DFT results

DFT (PBEsol) predicts that hexagonal Ti₃IrGa₅ (No. 189) has a density of states within about 0.2 eV of the Fermi level of 0.689 states/eV per atom, a shear modulus (Hill average) of 63.64 GPa, a Young's modulus (Hill average) of 165.4 GPa, an elastic constant C11 of 198.7 GPa, an elastic constant C12 of 91.46 GPa and an elastic constant C13 of 113.3 GPa. DFT (PBEsol) predicts that K2NaLiSSe (Pmm2) (-1% biaxial strain in the (100) plane) has a lowest optical phonon at the zone centre (negative if imaginary) of 79.30 cm⁻¹, a mean electronic relative permittivity of 3.835 and a long-wavelength refractive index (mean over directions) of 1.958. DFT (PBEsol) predicts that triclinic NaLiH₂Se₂ (No. 1) has a static permittivity of 5.4. DFT (PBEsol) gives Sr2SnPbSi (Pm) (+2.4% biaxial strain in the (010) plane) a lowest optical phonon at the zone centre (negative if imaginary) of 50.20 cm⁻¹. DFT (r2SCAN) predicts that rhombohedral SrZn (No. 166) has a resistivity times mean free path, ρλ (in the basal plane) of 15.67 10⁻¹⁶ Ω m² and a resistivity times mean free path, ρλ (along c) of 16.99 10⁻¹⁶ Ω m². PET-OMAD-S (machine-learned potential) predicts that monoclinic Nb₂Zr₄B₃C (No. 5) has a lowest optical phonon at the zone centre (negative if imaginary) of 144.6 cm⁻¹. Measurements on TaCo3 (Pm-3m) find a volume of 12.36 Å³/atom (diffraction). SevenNet-l3i5 (machine-learned potential) gives L12 TaCo₃ a volume of 12.1 Å³ per atom. Measurements on unstrained Bi2O3 (β, tetragonal, P-421c) find a band gap of 2.58 eV. B3LYP predicts that α-Bi2O3 (P21/c) (+1.6% biaxial strain in the (001) plane) has a calculated smallest direct gap of 4.039 eV. PET-OMAD-S (machine-learned potential) predicts that orthorhombic Na₄Mg₂Zn₂SbAs₃ (No. 42) has an energy of formation of -0.34 eV per atom. HISS predicts that Ga3Al2P2Sb3 (R3m) (+6.75% shear strain between [11-20] and [1-100]) has a calculated band gap of 0.45 eV. SevenNet-0 (machine-learned potential) gives rhombohedral MgSc₂SiO₆ (No. 146) a bulk modulus of 172 GPa. DFT (LDA) gives tetragonal SrCuIn₂Sn (No. 107) a volume of 23.5 Å³ per atom. DFT (LDA) gives monoclinic In₂Ga₂SSe₃ (No. 6) (biaxially strained by -3% in the (001) plane) an energy relative to the unstrained cell of 15.25 meV/atom and a mean in-plane stress, positive in tension of -3.401 GPa. r²SCAN+D3(BJ)-ATM gives monoclinic YLuTi₂N₂O₄ (No. 5) an energy of formation of -2.99 eV per atom. DFT (PBEsol) gives Cd2MgZnS2Se2 (Pm) a mean electron mass of 0.13 electron masses. In the lab, unstrained Mg2Si (Fm-3m) shows a volume of 21.34 Å³/atom (diffraction). LAK predicts that antifluorite Mg₂Si (biaxially strained by -1% in the (111) plane) has a volume of 20.6 Å³ per atom. PBEsol+DMFT predicts that tetragonal Y₂CoCuC (No. 123) has a calculated band gap of 0.00 eV. PET-OMat-S (machine-learned potential) gives hexagonal BaAg₂Ga₃ (No. 191) a shear modulus (Hill average) of 23.07 GPa, a Young's modulus (Hill average) of 60.63 GPa, an elastic constant C11 of 74.42 GPa, an elastic constant C12 of 36.95 GPa, an elastic constant C13 of 43.98 GPa and an elastic constant C33 of 97.94 GPa. hybrid DFT (HSE06) gives monoclinic In₆GaAs₃Sb₄ (No. 8) (at 2 GPa) a calculated band gap of 0.30 eV. DFT (PBEsol) gives HfTiRh6 (P4/mmm) an elastic constant C33 of 364.1 GPa, an elastic constant C44 of 176.3 GPa, a Poisson's ratio (Hill average) of 0.278, a longitudinal speed of sound in a polycrystal of 5.904 km/s, a transverse speed of sound in a polycrystal of 3.276 km/s and an elastic Debye temperature of 448.0 K. DFT (PBEsol) predicts that tetragonal TaNbRu₄Cu₂ (No. 139) has an elastic constant C33 of 338.3 GPa, an elastic constant C44 of 162.2 GPa, a Poisson's ratio (Hill average) of 0.313, a longitudinal speed of sound in a polycrystal of 5.845 km/s, a transverse speed of sound in a polycrystal of 3.052 km/s and an elastic Debye temperature of 423.9 K. DFT (LDA) gives cubic ScCu₄In (No. 216) a density of states within about 0.2 eV of the Fermi level of 0.102 states/eV per atom. When H2P2ZrO6 (P-3m1) is measured, the volume is 12.89 Å³/atom (diffraction). HSE06+D3 gives H2P2ZrO6 (P-3m1) a volume of 12.9 Å³ per atom. hybrid DFT (HSE06) gives Mo6IrAl (Pm-3) an energy of formation of -0.15 eV per atom.